First-principles data

Ag2PdO2 (space group Immm, no. 71)
functional: HSE06
formation energy: -0.21 eV per atom

CsPO2S (space group P2_1/c, no. 14)
functional: DD-r²SCANH with spin-orbit coupling
calculated band gap: 7.38 eV

YCuPb (space group P6_3mc, no. 186)
functional: r²SCAN
net magnetic moment: 0.00 μB per atom

Ba2Mg2GeN4 (space group Ibam, no. 72)
functional: r²SCAN
net magnetic moment: 0.00 μB per atom

MgGeAs2 (space group I-42d)
functional: r²SCAN+rVV10
density: 4.20 g/cm³
energy above competing phases: 13 meV/atom
cohesive energy: 3.34 eV/atom

BaInGe (space group P3m1, no. 156)
functional: PBEsol with the coupling to phonons
Sommerfeld coefficient γ: 5.58 mJ/(mol K²)

Ag2BeTe2 (space group P-4m2, no. 115)
functional: r²SCAN
formation energy: -0.10 eV per atom

BeAl2Po4 (space group I-4, no. 82)
functional: r²SCAN+rVV10
formation energy: -0.23 eV per atom

Li2HF (space group P3m1, no. 156)
functional: r²SCAN
hydrostatic piezoelectric coefficient: 6.4 pC/N
least principal strain coefficient in a field along the polar axis: -16.5 pC/N
largest piezoelectric shear coefficient: 44.8 pC/N
largest coupling of a shear thickness vibration: 34.8 %

MnBe2 (space group P6_3/mmc, no. 194)
functional: r²SCAN
net magnetic moment: 0.00 μB per atom

LaRu4Ir4Ga8 (space group I4/mmm)
functional: PBEsol, quasi-harmonic to first order
mean linear thermal expansion at 300 K by PBEsol: 9.7 10⁻⁶/K
mean linear thermal expansion from 300 to 1000 K by PBEsol: 10.1 10⁻⁶/K
mean Grüneisen parameter at 300 K by PBEsol: 2.13
thermal pressure coefficient at 300 K by PBEsol: 5.64 MPa/K

RbSm2CuSe4 (space group Cmcm)
functional: r²SCAN
volume: 27.5 Å³ per atom
experiment: volume 27.01 Å³/atom (diffraction)